[LDA] monoclinic ZrGeO4 [P2_1]: mass per unit volume = 6.093 g/cm^3, nearest-neighbor distance averaged over all atoms = 1.894 angstrom, a-axis length = 4.934 angstrom, length of lattice vector b = 4.810 angstrom, unit cell dimension c = 5.246 angstrom, interaxial angle β in the conventional cell = 94.06 °
[GGA-PBE] TiSnSe4, sheet, -1.5% biaxial strain in its plane: nearest-neighbor distance averaged over all atoms = 2.603 angstrom, separation of the outermost nuclei along the surface normal = 3.211 angstrom, minimum first-shell coordination distance d_min of Sn = 2.713 angstrom, distance from tin to the furthest atom in its first coordination sphere = 2.753 angstrom
[LDA] hexagonal Hg [P6/mmm], under uniaxial strain of -0.8% in the [0001] direction (remark: doubtful): density of electronic states g(E) within roughly 0.2 eV on either side of the Fermi level = 0.163 states/eV per atom
[GGA-PBEsol] monoclinic InFe2P [P2_1]: minimum first-shell coordination distance d_min of Fe = 2.157 angstrom, distance from iron to the furthest atom in its first coordination sphere = 2.290 angstrom
[PET-OMAD-S (machine-learned potential)] monoclinic InSc4Y2N7 [Cm], under uniaxial strain of -1.5% in the [100] direction: energy difference ΔE with respect to the unstrained lattice = 2.483 meV atom⁻¹, stress along the uniaxial loading direction (positive for tension) = -4.465 GPa
[optB86b-vdW] NbOI2 [C2], -2% uniaxial strain along [001]: calculated energy band gap = 0.81 eV [measured: NbOI2 (C2): optical gap = 1.74 eV (nanostructure, 100 nm, optical absorption)]
[GGA-PBEsol] orthorhombic ordered ZnS0.5Se0.25Te0.25 [Pmm2], -3% biaxial strain in (010), no Poisson relaxation: calculated direct band gap = 1.183 eV
[GGA-PBE] orthorhombic WV [Cmmm]: enthalpy of formation = -0.07 eV/atom
[PW91] orthorhombic ordered In1.5Al0.5NSb [Pmm2], under uniaxial strain of -0.8% in the [010] direction: calculated energy band gap = 0.00 eV
[MACE-MPA-0 (machine-learned potential)] cubic GaLu2Mg [Fm-3m], fixed MgLu2Al cell: modulus of rigidity (Hill average) = 27.02 GPa, polycrystalline Young's modulus (Hill) = 69.04 GPa, C11 = 72.58 GPa, C12 = 41.26 GPa, C44 = 38.94 GPa, Voigt-Reuss-Hill Poisson ratio ν_VRH = 0.277
[HSE06@PBE] trigonal ZrHf2S6 [P-3m1], shear strain of +1.5% between the [11-20] and [1-100] directions: calculated direct band gap = 2.531 eV
[GGA-PBE] wurtzite ZnS [P63mc], -1% biaxial strain in the (0001) plane: static dielectric constant ε0 = 9.0 [measured: unstrained ZnS (zincblende, F-43m): static permittivity = 8.1]
[LDA] K2Zn6O7 [P42/mnm], +0.75% biaxial strain in the (100) plane: calculated direct band gap = 0.753 eV
[PET-MAD-S 1.6+D3(BJ) (machine-learned potential)] AlSb, +1% (111) biaxial strain: atomic volume = 29.5 Å³ per atom [measured: unstrained AlSb (F-43m): volume = 28.86 Å³/atom (diffraction)]
[GGA-PBEsol] cubic SnK2Cl6 [Fm-3m]: enthalpy of formation = -1.53 eV/atom [measured: formation enthalpy = -1518 kJ/mol (single crystal, 298 K)]
[GGA-PBEsol] tetragonal ZrMgLi2O4 [I-4m2], under uniaxial strain of -0.8% in the [001] direction (remark: without LO-TO splitting): highest phonon wavenumber at q = 0 (without LO–TO splitting) = 544 cm^-1